[GGA-PBEsol] ZrSi₆C₃Ge₄ [Imm2]: density of states N(E) averaged over approximately E_F ± 0.4 eV = 0.304 states/eV per atom
[r2SCAN+D3(BJ)] Sc₃TeS₂ [P3̄m1], -2.25% biaxial strain in the (0001) plane, other dimensions held: density of states N(E) averaged over approximately E_F ± 0.4 eV = 0.535 states/eV per atom, strain energy = 11.30 meV per atom, ⟨σ_∥⟩ (tension positive) = -3.647 GPa
[r2SCAN-L] IrAlO₄ [I4₁md]: density of states N(E) averaged over approximately E_F ± 0.4 eV = 0.326 states/eV per atom
[GGA-PBEsol] Zr₃Ta₄C₇ [R3m]: density of states N(E) averaged over approximately E_F ± 0.4 eV = 0.278 states/eV per atom
[PBEsol+D3(BJ)] SbAs [Pmma], Pmma order with 33% unlike pairs (remark: doubtful): density of states N(E) averaged over approximately E_F ± 0.4 eV = 0.222 states/eV per atom
[r²SCAN] ordered Mg₀.₂₅Cd₀.₇₅NbBi [Amm2] (remark: doubtful): density of states N(E) averaged over approximately E_F ± 0.4 eV = 0.475 states/eV per atom
[HSE] In₃S₄ [Fd3̄m]: density of states N(E) averaged over approximately E_F ± 0.4 eV = 0.292 states/eV per atom
[vdW-DF2] Cr₁₃CoIr₂ [P4/mmm], on the lattice of Fe13CoIr2 (remark: doubtful): density of states N(E) averaged over approximately E_F ± 0.4 eV = 1.083 states/eV per atom, spin polarization P close to the Fermi level = 11.80 %, highest spin magnetic moment among all atomic sites = 1.278 μB
[r²SCAN] Zn₂SnPbAs₂Sb₂ [P1]: density of states N(E) averaged over approximately E_F ± 0.4 eV = 0.141 states/eV per atom, ΔE relative to the C2 configuration = 15.17 meV per atom
[AM05] Pb₂CdSnTe₄ [F222]: density of states N(E) averaged over approximately E_F ± 0.4 eV = 0.083 states/eV per atom
[r²SCAN] Ca₂FeO₃Cl [P4/nmm], +2% biaxial strain in the (001) plane: density of states N(E) averaged over approximately E_F ± 0.4 eV = 0.102 states/eV per atom, spin polarization P close to the Fermi level = -44.20 %, highest spin magnetic moment among all atomic sites = 4.008 μB, strain energy = 6.701 meV per atom, ⟨σ_∥⟩ (tension positive) = 3.730 GPa [measured: unstrained Ca2FeO3Cl (P4/nmm): ordered moment = 3.89 μB (for Fe, 4 K, neutron powder diffraction)]
[r²SCAN] Ba₄Li₈SnBiAs₆ [I4̄2m]: density of states N(E) averaged over approximately E_F ± 0.4 eV = 0.385 states/eV per atom
[DFT-LDA] Ca₄FeNi₂C₅ [C2/m], +3% biaxial strain in the (001) plane (remark: not the ground state): density of states N(E) averaged over approximately E_F ± 0.4 eV = 0.442 states/eV per atom, spin polarization P close to the Fermi level = -51.32 %, highest spin magnetic moment among all atomic sites = 2.226 μB
[r²SCAN] ordered SrMgSi₀.₅Sn₀.₅ [P2₁/m], on the lattice of Sr2Mg2SiGe: density of states N(E) averaged over approximately E_F ± 0.4 eV = 0.117 states/eV per atom
[r2SCAN+rVV10] MgCo₂AsP [Fmm2], I4mm order: density of states N(E) averaged over approximately E_F ± 0.4 eV = 0.600 states/eV per atom
[HSE] Hf₇W₆O₃₀ [P3]: density of states N(E) averaged over approximately E_F ± 0.4 eV = 0.146 states/eV per atom
[r²SCAN] NiTi [P31m], at 4 GPa: density of states N(E) averaged over approximately E_F ± 0.4 eV = 0.904 states/eV per atom, spin polarization P close to the Fermi level = 21.57 %, highest spin magnetic moment among all atomic sites = 0.370 μB
[r2SCAN+rVV10] TiMo3Se6Te2 [Imm2], at 2 GPa: density of states N(E) averaged over approximately E_F ± 0.4 eV = 0.404 states/eV per atom
[TM] Fe₃PtNi₂ [Pmma]: density of states N(E) averaged over approximately E_F ± 0.4 eV = 0.673 states/eV per atom, spin polarization P close to the Fermi level = -39.96 %, highest spin magnetic moment among all atomic sites = 2.803 μB
[BEEF-vdW] phosphorus pentaiodide [P4/nmm], at 2 GPa (remark: doubtful): density of states N(E) averaged over approximately E_F ± 0.4 eV = 0.731 states/eV per atom
[WC] Y₂TiN₃ [Cmmm]: density of states N(E) averaged over approximately E_F ± 0.4 eV = 0.281 states/eV per atom
[rev-vdW-DF2] ordered Hf₀.₇₅Ti₀.₂₅Se₂ [R3̄m]: density of states N(E) averaged over approximately E_F ± 0.4 eV = 0.199 states/eV per atom, Voigt–Reuss–Hill shear modulus = 15.91 GPa, E_Hill = 41.04 GPa, elastic constant C11 = 108.0 GPa, elastic constant C12 = 22.86 GPa, elastic constant C13 = 9.58 GPa
[GGA-PBEsol] Nb₃Mo₁₃ [Amm2], at 10 GPa: density of states N(E) averaged over approximately E_F ± 0.4 eV = 0.547 states/eV per atom
[DFT-LDA] ordered PtSSe₀.₅Te₀.₅ [P2₁/m], at 0.5 GPa: density of states N(E) averaged over approximately E_F ± 0.4 eV = 0.262 states/eV per atom
[r2SCAN+SOC] HfRh [Pmma], on the lattice of NbRh: density of states N(E) averaged over approximately E_F ± 0.4 eV = 0.629 states/eV per atom
[vdW-DF-cx] SnC₉Si₂ [P4̄m2]: density of states N(E) averaged over approximately E_F ± 0.4 eV = 0.058 states/eV per atom
[PBEsol+SOC] Ba6NiCu [P-31c]: density of states N(E) averaged over approximately E_F ± 0.4 eV = 0.980 states/eV per atom
[PBEsol+SOC] NpGa₃ [P4/mmm] (remark: not the ground state): density of states N(E) averaged over approximately E_F ± 0.4 eV = 1.462 states/eV per atom, highest spin magnetic moment among all atomic sites = 3.018 μB, magnitude of the largest atomic orbital magnetic moment = 2.964 μB [measured: NpGa3 (Pm-3m): ordered moment = 1.5 μB (for Np, Mössbauer spectroscopy)]
[DFT-LDA] Ni₂Rh₂Al₅Si₃ [Fmm2]: density of states N(E) averaged over approximately E_F ± 0.4 eV = 0.396 states/eV per atom
[DFT-LDA] C₁₈H₁₂CuS₁₂ [P1̄]: density of states N(E) averaged over approximately E_F ± 0.4 eV = 0.138 states/eV per atom
[HSE] CaVSe₃ [Pnma]: density of states N(E) averaged over approximately E_F ± 0.4 eV = 0.160 states/eV per atom, spin polarization P close to the Fermi level = 46.94 %, highest spin magnetic moment among all atomic sites = 1.830 μB
[HSE12] LaMnSiN [P4/nmm], spins alternating (001) planes: density of states N(E) averaged over approximately E_F ± 0.4 eV = 0.283 states/eV per atom, highest spin magnetic moment among all atomic sites = 3.381 μB